DFT results

Task: estimate the r2SCAN+rVV10 result for the (11-20) surface of Ni3C (P6322) (6.8 Å film).
Answer: average DOS within approximately ±0.2 eV of the Fermi level 0.715 states/eV per atom

Task: estimate the HSE06 result for the point defect Si_C in MnHgC4N4Se4 (No. 82) (site fraction 1/8).
Answer: calculated E_LUMO − E_HOMO 1.782 eV, total spin magnetic moment of the cell 10 Bohr magnetons and maximum site-projected spin moment 4.449 Bohr magnetons

Q: What does HSE06 give for the point defect Au_Si in Lu2Si2O7 (lutetium disilicate) (No. 12) (site fraction 1/6)?
A: The calculated width of the largest electronic gap close to E_F is 2.169 eV, the calculated E_LUMO − E_HOMO is 1.975 eV, the total spin magnetic moment of the cell is 1 Bohr magnetons and the maximum site-projected spin moment is 0.589 Bohr magnetons.
Experiment gives undoped Lu2Si2O7 (C2/m) an optical gap of 7.15 eV (10 K, exciton peak in synchrotron VUV luminescence excitation).

Q: What does r2SCAN give for Ga substituting for Zn (14-fold site) in Rh3NiZn4 (P4/mmm) (25% Ga)?
A: The average DOS within approximately ±0.4 eV of the Fermi level is 0.430 states/eV per atom.

Q: What does r2SCAN+rVV10 give for the point defect Sn_Co× in La3Co2Sn7 (No. 10) (calculated in a cell of 24 atoms)?
A: The average DOS within approximately ±0.4 eV of the Fermi level is 0.463 states/eV per atom.

Q: What does r2SCAN give for the point defect Cd_Mg in BaMgPdZn (No. 160) (site fraction 1/8)?
A: The lattice parameter along the a axis is 4.645 Å, the c is 17.01 Å, the average bond length at the dopant site (6 nearest neighbors) is 2.737 Å and the change in average atomic volume is -0.025 %.

Q: What does TM give for HfPd8Al2 (No. 71)?
A: The average DOS within approximately ±0.4 eV of the Fermi level is 0.342 states/eV per atom.

Task: estimate the r2SCAN result for the point defect Hg_Al in Al2CS (No. 115) (site fraction 1/16).
Answer: lattice parameter along the a axis 3.461 Å, c 5.184 Å, average bond length at the dopant site (2 nearest neighbors) 2.272 Å and change in average atomic volume 2.390 %

Q: What does r2SCAN+D4 give for a (010)-oriented In4AlAs3Sb2 surface (No. 8) (6.5 Å thick)?
A: The ionization potential (IP) is 5.1 eV.

Task: estimate the LDA result for MoAl5 (No. 182).
Answer: average DOS within approximately ±0.4 eV of the Fermi level 0.200 states/eV per atom

Task: estimate the r2SCAN result for the point defect Ag_Ni in Ti2Pt2NiCuAl2 (No. 115) (site fraction 1/4).
Answer: lattice parameter along the a axis 4.335 Å, c 6.096 Å, average bond length at the dopant site (8 nearest neighbors) 2.714 Å and change in average atomic volume 1.574 %

Q: What does HSE12s give for the (110) surface of ZrRuNiIn (F-43m) (4.5 Å film)?
A: The calculated energy gap is 0.0 eV.

Q: What does LAK give for Ru3Pt5Al8 (Pm-3m)?
A: The refractive index at 193 nm is 2.444 and the extinction coefficient at 193 nm is 1.383.

Task: estimate the PET-OMAD-S (machine-learned potential) result for the point defect Sn_Sb in Sc4CSb2 (No. 139) (site fraction 1/10).
Answer: substitution energy E_sub 0.4 eV

Q: What does HSE06 give for Fe substituting for Mg in bridgmanite (MgSiO3) (Pnma) (1 in 8)?
A: The substitution energy E_sub is 2.9 eV.

Q: What does r2SCAN+SOC give for Ba2Ag (P-3m1) (remark: doubtful)?
A: The Fermi velocity averaged over the Fermi surface is 3.323 10⁵ m/s.